Simulation summary

Q: What does r²SCAN give for La6NbNi [Imma]?
A: The cell volume per atom is 32.5 Å³ per atom.

Task: estimate the r²SCAN result for Ti4MoGe3 [I4/mcm].
Answer: incompressibility 159 GPa

Q: What does r²SCAN give for Br1 F2 Hg1 [#14]?
A: The calculated density is 5.91 g/cm³, the energy above the convex hull of competing phases is 100 meV atom⁻¹ and the cohesive energy of the solid is 2.00 eV per atom.

Task: estimate the r2SCAN+rVV10 result for Al1 Ru3 Sb4 [#129].
Answer: cell volume per atom 19.3 Å³ per atom

Task: estimate the r2SCAN+U result for Cu2 O4 Sn1 [#2].
Answer: calculated density 6.20 g/cm³

Q: What does r²SCAN give for the Al2 Co1 Mn1(3 0 1) surface [#139]?
A: The work function Φ is 4.35 eV.

Q: What does r²SCAN give for Au1 Ge1 V2 [#2]?
A: The net magnetization is 0.00 μB per atom.

Q: What does r²SCAN give for F1 Fe2 O5 Pr1 Sr1 [#44]?
A: The largest altermagnetic band splitting is 0.26 eV, the average altermagnetic (AM) splitting of opposite-spin bands is 0.026 eV and the energy by which the lowest altermagnetic ordering is favored over its best non-AM competitor is 84.2 meV per magnetic atom.

Q: What does HSE give for Al2 O7 V2 [#15]?
A: The computed electronic band gap is 2.60 eV.

Q: What does r²SCAN give for Ca1 Ga5 Si3 [#129]?
A: The cell volume per atom is 21.1 Å³ per atom.

Task: estimate the DFT (HSE06) result for FeF3 [Cmcm] (start: HSE06).
Answer: HSE06 starting-point band gap for G0W0 1.99 eV

Q: What does r2SCAN+rVV10 give for Ge1 Sb2 Se6 [#14] (spin-paired calculation)?
A: The enthalpy of formation is -0.17 eV per atom.

Q: What does r²SCAN give for ScAlO3 [Cmcm]?
A: The shear modulus μ is 137 GPa and the Young's modulus E is 344 GPa.
In experiments on ScAlO3 (perovskite, Pnma), the shear modulus is 140 GPa (isotropic aggregate value).

Q: What does r2SCAN+U+rVV10 give for Bi1 Co1 O6 Y1 [#14]?
A: The calculated density is 6.83 g/cm³ and the energy above the convex hull of competing phases is 154 meV atom⁻¹.

Task: estimate the r2SCANh result for BaTiS3 [Cc].
Answer: computed electronic band gap 1.23 eV
Measurements on BaTiS3 (hexagonal room-temperature phase, P63cm) find a band gap of 0.3 eV (300 K, scanning tunnelling spectroscopy).

Q: What does r²SCAN give for Mg5VO6 [P-3m1]?
A: The shear modulus μ is 130 GPa and the Young's modulus E is 312 GPa.